Computed values

SevenNet-l3i5 (machine-learned potential) run on silver nickelate (AgNiO₂) [C2/m, No. 12] (remark: doubtful: it relaxed to a cell whose proportions differ from the given one's by over 8%) finished: volume = 11.2 Å³/atom [lab value: AgNiO2 (R-3m): volume 11.45 Å³/atom (diffraction)]